formula & symmetry & case & theory & calculated band gap [eV] & measured \\
\hline
titanium telluride (TiTe$_{2}$) & Fd$\bar{3}$m, #227 & - & HSEsol & 0.00 & TiTe2 (P-3m1): band gap = 0 eV (metallic, no gap) \\
yttrium oxide (YO$_{2}$) & C2/m, #12 & - & HSE & 5.77 & - \\
MgCdZn2S4 & Cm & - & HSEsol & 3.01 & - \\
Ge$_{5}$Si$_{2}$Sn & Cmm2, #35 & - & HSE03 & 0.33 & - \\
Ge2SiN4 & R3m & - & r²SCAN & 2.51 & - \\
BIn$_{3}$P$_{4}$ & P$\bar{4}$m2, #115 & - & r2SCAN0 & 1.75 & - \\
scandium aluminum indium oxide (Sc$_{2}$AlInO$_{6}$) & P2$_{1}$/c, #14 & - & HSE & 6.00 & - \\
Al4PAs3 & R3m & +2% biaxial strain in the (0001) plane & HSE & 2.03 & - \\
BaZnGa2Mg & I-4m2 & on the lattice of BaZnGa2Al & HSE & 0.00 & - \\
scheelite O$_{4}$SrW & - & uniaxial [110] strain of +0.75% & HISS & 6.84 & - \\
tungsten molybdenum nitride (W$_{5}$MoN$_{6}$) & P$\bar{6}$2m, #189 & - & GGA-PBEsol & 0.00 & - \\
potassium mercury indium selenide (KHg$_{2}$InSe$_{4}$) & I222, #23 & - & r²SCAN & 1.68 & - \\
WIrGe & F-43m & - & HSE & 0.00 & - \\
PSF3 & Pmn21 & at 1 GPa & DD-PBE0 & 8.59 & - \\
strontium cadmium hydride (SrCd$_{2}$H$_{6}$) & P$\bar{3}$1m, #162 & - & r2SCAN50 & 5.13 & - \\
InAlP2 & P-4m2 & at 0.5 GPa & r2SCAN+D3(BJ) & 1.74 & Al0.5In0.5P (alloy, F-43m): smallest direct gap = 2.69 eV (film, 5 K) \\
potassium rubidium lithium sulfide (KRbLi$_{2}$S$_{2}$) & P4mm, #99 & - & AM05 & 2.95 & - \\
cobalt iodide (CoI$_{3}$) & R$\bar{3}$, #148 & under 1.5 GPa & DD-r2SCANH & 1.50 & - \\
cadmium zinc selenide (Cd$_{2}$ZnSe$_{3}$) & P3m1, #156 & with the lattice vectors of Cd$_{2}$ZnS$_{3}$ & HISS+SOC & 2.18 & unstrained Cd2ZnSe3 (alloy, P63mc): band gap = 1.99 eV (295 K, photoluminescence) \\
LaAu$_{2}$Zn$_{2}$ intermetallic & I4/mmm, #139 & uniaxial [001] strain of +0.5% & HSE & 0.00 & - \\
AlAgCu2 & P4mm & - & HSE12s+SOC & 0.00 & - \\
magnesium indium oxide (Mg$_{2}$In$_{2}$O$_{5}$) & R3m, #160 & +3% [0001] uniaxial strain, lateral dimensions fixed & DD-r2SCANH & 4.06 & - \\
CaOSrTe & P6$_{3}$mc, #186 & - & HSE & 2.28 & - \\
IrPSb & P2$_{1}$/c, #14 & - & WC & 0.93 & - \\